Simulation summary

Within r2SCAN, PtPd₄Co₂Mn (Fmm2, No. 42) is found to have a formation energy of -0.17 eV/atom. Ni₂MnSc₂ (Immm, No. 71) was studied in r2SCAN (remark: not the ground state), where its power reflection coefficient at 589 nm equals 51.23 %, its refractive index at 589 nm equals 3.033, its optical constant k at λ = 589 nm equals 2.935, its refractive index at 193 nm equals 0.990 and its optical constant k at λ = 193 nm equals 1.876. Within PET-OMat-S (machine-learned potential), Mg₂BeSeTe₂ (Imm2, No. 44) (+1.2% biaxial strain in the (010) plane) is found to have a volume per atom of 28.2 A^3/atom. Within PBEsol, Bi₂CoLa₄ (Cmmm, No. 65) is found to have a formation energy of -0.64 eV/atom. AlLaS₃ (R-3c, No. 167) (+1.5% uniaxial strain along [1-100]) was studied in HSE06 (remark: doubtful: the cells may differ in a second way, such as a distortion that only some of them made, so their differences needn't come from the stated change), where its calculated minimum direct band gap equals 2.178 eV. KHoSe₂ (R-3m, No. 166) (on the lattice of HoTlSe2) was studied in r2SCAN+SOC, where its maximum atom-resolved spin moment equals 3.764 Bohr magnetons and its largest magnitude of the atomic orbital moment μ_L equals 0.989 Bohr magnetons. Within PBEsol, NaFeAs2O6 (R3) (remark: not the ground state) is found to have a harmonic mean of the directional hole effective masses of 5.819 m0 and a maximum atom-resolved spin moment of 3.918 Bohr magnetons. Within PBEsol, Ni₂Rh₄WTa (Amm2, No. 38) is found to have a volume per atom of 13.3 A^3/atom. Within HISS+SOC, Al₅Co₂Ta (I4/mmm, No. 139) (at 6 GPa) is found to have a volume per atom of 12.8 A^3/atom. CsGeO₆Cl (P312, No. 149) (+1.6% uniaxial strain along [11-20], other dimensions held) was studied in r2SCAN+D3(BJ), where its electron effective mass equals 0.70 m0. Cr₅RbS₈ (C2/m, No. 12) (+1.5% biaxial strain in the (001) plane) was studied in HSE12s, where its magnetic moment per atom equals 1.07 Bohr magnetons per atom. As₄SnS₈ (F-43m, No. 216) (at 4.5 GPa) was studied in PBEsol, where its electron effective mass equals 0.29 m0. Al₃In₂PAs₄ (Imm2, No. 44) (+3% biaxial strain in the (001) plane, other dimensions held) was studied in WC, where its E(ε) − E(0) equals 19.74 meV atom⁻¹ and its average in-plane stress (tensile positive) equals 3.986 GPa. Within PBEsol, CuNpCsS₃ (Cmcm, No. 63) (+3% uniaxial strain along [010]) is found to have a volume per atom of 25.4 A^3/atom. Experiment gives unstrained CuNpCsS3 (Cmcm) a volume of 25.55 Å³/atom (100 K, diffraction). Al7As3Bi4 (R3m) was studied in PBEsol, where its formation energy equals -0.06 eV/atom. Sr (Im-3m) was studied in WC, where its electronic density of states near the Fermi level (within about 0.2 eV) equals 0.860 states/eV per atom, its average Fermi velocity equals 3.280 10⁵ m/s, its modulus of rigidity (Hill average) equals 9.39 GPa, its E_Hill equals 23.39 GPa and its Poisson's ratio (Voigt–Reuss–Hill average) equals 0.245. In the lab, Sr (Fm-3m) shows a Young's modulus of 15.7 GPa. In the lab, Sr (fcc, Fm-3m) shows a shear modulus of 6.08 GPa (298 K, annealed). In the lab, Sr (α (A1), Fm-3m) shows a Poisson's ratio of 0.28 (298 K). Within PET-OMat-S (machine-learned potential), Sn₂AgPd₂Au (P3m1, No. 156) is found to have a formation energy of -0.25 eV/atom. Within r2SCAN, Sb7AlN4P4 (P3m1) is found to have a volume per atom of 25.0 A^3/atom. Within PBEsol, Y₃Sb₂Se (Immm, No. 71) (remark: without LO-TO splitting) is found to have an ω_max(Γ) of 198 cm^-1. Zr3TaV8 (R3m) was studied in HSE06, where its electronic density of states near the Fermi level (within about 0.4 eV) equals 1.206 states/eV per atom. Within LDA, WSbBi (I4/mmm, No. 139) is found to have an electronic density of states near the Fermi level (within about 0.2 eV) of 0.460 states/eV per atom. Be₃MgSe₄ (P-43m, No. 215) was studied in TASK, where its harmonic mean of the directional hole effective masses equals 0.499 m0. Cd₅V₄O₁₂ (C2/c, No. 15) was studied in MACE-MPA-0 (machine-learned potential), where its min. optical phonon freq. at Γ (imag. as negative) equals 60.56 cm^-1. Sn2GePb (I-42d) was studied in SevenNet-0 (machine-learned potential), where its modulus of rigidity (Hill average) equals 5.54 GPa, its E_Hill equals 15.74 GPa, its C11 equals 41.22 GPa, its C12 equals 32.52 GPa, its C13 equals 27.81 GPa and its C33 equals 38.66 GPa.